| Formula | Symmetry | System | Theory | Result | observed |
|---|---|---|---|---|---|
| B1 sodium chloride | - | (110)-plane biaxial strain: +1.5% | HSE06@PBE | calculated minimum vertical band gap 6.327 eV | unstrained NaCl (rock-salt, Fm-3m): band gap 8.5 eV (approximate) |
| C2H6N10S2 | P-1 | +1% equibiaxial strain in (001), other strain components zero | rVV10 | calculated minimum vertical band gap 2.209 eV | - |
| C3H5AuClN | P21/m | - | HSE06+D3(BJ) | calculated minimum vertical band gap 4.903 eV; hole effective mass (harmonic mean over directions) 3.769 m_e; modulus of rigidity (Hill average) 3.82 GPa; Hill-averaged Young's modulus 10.07 GPa; Hill-averaged Poisson ratio 0.318 | - |
| C14H14Cl2N2O4Pt | C2/c | at 1.5 GPa | r2SCAN+rVV10 | calculated minimum vertical band gap 2.319 eV | - |
| ScAgO2 | P63/mmc | on the lattice of LuAgO2 | mBJ | calculated minimum vertical band gap 3.579 eV | - |
| PtSSe | P3m1 | +3% equibiaxial strain in (0001), other strain components zero | vdW-DF | calculated minimum vertical band gap 0.568 eV | - |
| C4H6O2 | P21/c | at p = 3 GPa | RS-DDH | calculated minimum vertical band gap 8.838 eV | - |
| Al4SiC4 | P63mc | - | r2SCANh | calculated minimum vertical band gap 2.760 eV | smallest direct gap 3.2 eV (hexagonal wurtzite-type Al4SiC4, phase modulated spectroscopic ellipsometry) |
| Be2PbMg2Te5 | R3m | - | r2SCAN | calculated minimum vertical band gap 1.436 eV | - |
| rock-salt CdS | Fm-3m | +3.6% biaxial strain in the (111) plane, other dimensions held | revM11 | calculated minimum vertical band gap 6.969 eV | unstrained CdS (P63mc): band gap 2.42 eV (bulk) |
| FeNb2S6 | Cm | +0.8% uniaxial strain along [010] | vdW-DF-C09 | calculated minimum vertical band gap 1.183 eV | - |
| PdBaSe2O6 | C2/c | - | HSE06 | calculated minimum vertical band gap 3.757 eV; hole effective mass (harmonic mean over directions) 1.792 m_e | - |
| lanthanum chromite | R-3c | (10-10)-plane biaxial strain: +3% | HSE06 | calculated minimum vertical band gap 4.379 eV; largest local magnetic moment (spin contribution) 2.818 Bohr magnetons | unstrained LaCrO3 (Pnma): band gap 3.21 eV (powder), ordered moment 2.45 μB (for Cr, 4.2 K) |
| Pb5ZnS3Te3 | P3m1 | on the lattice of Pb5CdS3Te3 | evGW0@r2SCAN | calculated minimum vertical band gap 1.192 eV; median energy of optical excitations 2.935 eV | - |
| C8H6O4S2W | P-1 | at p = 2 GPa | r2SCAN0 | calculated minimum vertical band gap 3.186 eV | - |
| HgZnMg2SSe3 | Pm | at p = 4 GPa | HSEsol | calculated minimum vertical band gap 1.920 eV | - |